r²SCAN run on KBCl4 (space group No. 121) finished: mean atomic volume = 27.4 Å3/atom
GGA-PBE run on LaRuAsO (space group P4/nmm) finished: mean atomic volume = 18.4 Å3/atom
GGA-PBE run on MgAu2Sn (space group Fm-3m) finished: mean atomic volume = 20.1 Å3/atom
r²SCAN+U run on Sr2GaCrO5 (space group Ima2) finished: mean atomic volume = 13.2 Å3/atom
r²SCAN+rVV10 run on CsHoS2 (space group I4/mcm) finished: mean atomic volume = 31.7 Å3/atom
r²SCAN run on barium iron oxide Ba4Fe4O9 (space group No. 69) finished: mean atomic volume = 15.3 Å3/atom
r²SCAN run on YbO (space group Fm-3m) finished: mean atomic volume = 13.5 Å3/atom; vs lab value: volume 14.35 Å³/atom (diffraction)
HSEsol run on sodium silver aluminum sulfide NaAgAl2S4 (space group No. 7) finished: mean atomic volume = 21.7 Å3/atom
r²SCAN+rVV10 run on Ta3CN (space group Pnma), no spin finished: mean atomic volume = 12.2 Å3/atom
r²SCAN+rVV10 run on rubidium lead oxide Rb2Pb3O7 (space group No. 157) finished: mean atomic volume = 17.7 Å3/atom
r²SCAN run on Na2Pb3 intermetallic (space group No. 213), ISPIN = 1 finished: mean atomic volume = 28.7 Å3/atom
GGA-PBE run on YNiP (space group P63/mmc) finished: mean atomic volume = 17.0 Å3/atom
r²SCAN run on LuCu2Al intermetallic (space group No. 166) finished: mean atomic volume = 15.8 Å3/atom
GGA-PBE run on Nb6RhSn intermetallic (space group No. 210) finished: mean atomic volume = 18.0 Å3/atom
r²SCAN+rVV10 run on Mn2PCl (space group No. 187) finished: mean atomic volume = 18.0 Å3/atom
r²SCAN run on Li5CoN2 (space group Pmmm) finished: mean atomic volume = 10.6 Å3/atom